Calculated properties

Within DFT (LDA), BaGa2Te4 (#66) (on the lattice of SrGa2Te4) is found to have a theoretical electronic band gap of 0.40 eV. Ba2AgIn4Al3 (#115) was studied in PET-OMat-S (machine-learned potential), where its c44 equals 3.92 GPa and its Hill-averaged Poisson ratio equals 0.387. KHI2 (R-3m) was studied in DFT-PBEsol, where its CBM effective mass equals 0.45 mₑ. Ni2Se3 (R-3m) was studied in TM (remark: doubtful: it includes the strain energy of another functional's geometry), where its formation energy equals -0.22 eV per atom. Within optPBE-vdW, Fe5Pt3 (#119) is found to have a net magnetic moment μ of 1.87 μB/atom. Within MACE-MPA-0 (machine-learned potential), Pd2NiSi4 (#12) (+1.6% uniaxial strain along [100], other dimensions held) is found to have a total energy per atom referenced to zero strain of 1.961 meV/atom and an axial stress under uniaxial loading (tensile positive) of 2.617 GPa. Within DFT-r2SCAN, BaLuCuFeO5 (#99) (remark: not the ground state) is found to have a power reflection coefficient at 589 nm of 13.75 %, a refractive index n (λ = 589 nm) of 2.153, a refractive index n (λ = 193 nm) of 2.170 and a k (193 nm) of 0.696. Within DFT-r2SCAN, EuCuSCl (#129) (remark: doubtful: it includes the strain energy of another functional's geometry) is found to have a formation energy of -1.54 eV per atom. MgCrH6 (#148) was studied in DFT-PBEsol, where its formation energy equals 0.19 eV per atom. Within mBEEF, Sc4PtPd2Zn (R-3m) is found to have a formation energy of -0.97 eV per atom. Within r2SCAN+rVV10, GeBi2Te4 (#166) (-1% biaxial strain in the (10-10) plane) is found to have a V/N of 32.1 Å3/atom. When unstrained GeBi2Te4 (R-3m) is measured, the volume is 29.61 Å³/atom (diffraction). Within DFT (LDA), MoCo4Pt (F-43m) (+2% biaxial strain in the (001) plane) (remark: doubtful) is found to have a MAE (positive for easy axis) of 0.014 meV/atom, a MAE density (easy axis if positive) of 0.189 MJ/m³, an orbital moment of the most magnetic element of 0.031 μ_B, a total energy per atom referenced to zero strain of 13.84 meV/atom and an average in-plane stress (tensile positive) of 9.264 GPa.